DFT results

* cubic gallium(III) arsenide, structure relaxed at the r²SCAN level: G0W0 and the Wannier-Mott model, for the lowest exciton, which may be dark or indirect (remark: with the binding by the Wannier–Mott model) calculated optical gap 1.45 eV; vs observed: band gap = 1.4 eV (zincblende)
* TmFeO3 (Pnma): B3LYP (remark: 4f levels left out) calculated Eg (direct) 3.55 eV
* chalcopyrite silver aluminium sulfide (No. 122): B3LYP calculated bandgap energy 3.36 eV; vs observed: band gap = 3.13 eV (chalcopyrite)
* gamma-Si3N4 (Fd-3m): DFT (PBE) unit-cell parameter a 7.789 Å; vs observed: a = 7.8 Å (γ, powder, X-ray diffraction)
* CeCoIn₅ (No. 123): B3LYP (remark: in its own antiferromagnetic order) magnetic moment per atom 0.00 μB per atom
* alpha-antimony(III) telluride, lattice parameters and atomic positions from r2SCAN+rVV10: PBE0 calculated Eg (direct) 0.91 eV
* orthorhombic sodium fluoroborate: r2SCAN0 V/N 11.5 A^3/atom; vs observed: volume = 12.11 Å³/atom (diffraction)
* cubic perovskite barium iridate: LAK ΔEf -1.75 eV/atom
* boron nitride (BN) (No. 216): r2SCAN+rVV10 elastic stiffness c33 825 GPa, elastic stiffness c44 470 GPa, elastic stiffness c66 470 GPa; vs observed: C44 = 480 GPa
* BaCu₂GeS₄ (No. 152): r2SCAN+rVV10 V/N 21.3 A^3/atom; vs observed: BaCu2GeS4 (P31): volume = 21.65 Å³/atom (diffraction)
* NaSb (P21/c): vdW-DF2 unit-cell parameter a 6.997 Å, unit cell dimension b 6.447 Å, cell length c 12.864 Å, interaxial angle β 117.23 degrees; vs observed: a = 6.8, b = 6.34, c = 12.48 Å (experimental cell quoted from Crystal Structures 1, on the paper's own axes)
* brannerite-type magnesium metavanadate (No. 12): DFT (LDA) unit-cell parameter a 9.139 Å, unit cell dimension b 3.450 Å, cell length c 6.548 Å, interaxial angle β 114.11 degrees; vs observed: a = 9.296, b = 3.5, c = 6.741 Å (monoclinic brannerite-type, powder XRD, on the paper's own axes)
* manganese germanium diphosphide chalcopyrite: rev-vdW-DF2 V/N 20.0 A^3/atom
* perovskite potassium trifluorozincate (No. 221): optB88-vdW V/N 13.6 A^3/atom; vs observed: volume = 13.29 Å³/atom (diffraction)
* perovskite potassium nickel trifluoride (No. 221): HSEsol ΔEf -2.69 eV/atom
* 1T-PtS2 (P-3m1), on the r2SCAN+rVV10 structure: PBEsol+DMFT at 600 K with a fixed double counting, paramagnetic calculated bandgap energy 0.80 eV; vs observed: band gap = 0.95 eV
* cubic perovskite thallium manganese chloride (No. 221): DFT (PBE) m_spin(Mn) 4.26 μ_B; vs observed: TlMnCl3 (phase not stated): ordered moment = 4.7 μB (for Mn, 4.2 K, neutron diffraction)
* KNbO3 (Pm-3m): r2SCAN+D3 aggregate shear modulus 127 GPa, isotropic Young's modulus 315 GPa, isotropic Poisson's ratio 0.236, elastic stiffness c11 436 GPa, elastic stiffness c12 81.0 GPa, elastic stiffness c13 81.0 GPa; vs observed: C11 = 255 GPa (cubic perovskite), C12 = 80 GPa (cubic, high-temperature cubic phase)
* cubic Laves phase HfMo₂: AM05 unit-cell parameter a 7.482 Å; vs observed: a = 7.56 Å (C15 Cu2Mg type)
* portlandite slaked lime: rVV10 elastic stiffness c33 53.0 GPa, elastic stiffness c44 13.4 GPa, elastic stiffness c66 35.7 GPa; vs observed: C33 = 33.6 GPa (single crystal, Brillouin scattering), C44 = 11.4 GPa (single crystal, Brillouin scattering), C66 = 36.3 GPa (single crystal, Brillouin scattering)
* diaspore (AlO(OH)) (Pnma): PBEsol, at 300 K with vibrations, on the crystal relaxed again in that V/N 7.4 A^3/atom; vs observed: volume = 7.38 Å³/atom (diffraction)
* rubidium metaborate (RbBO₂) (No. 167): revTPSS ΔEf -2.26 eV/atom; vs observed: formation enthalpy = -971 kJ/mol (298 K)
* Co2VGa (Fm-3m): hybrid DFT (HSE06) unit-cell parameter a 5.835 Å; vs observed: a = 5.779 Å
* barium azide (Ba(N₃)₂) (No. 11): RPBE static dielectric constant 10.2; vs observed: static permittivity = 7.7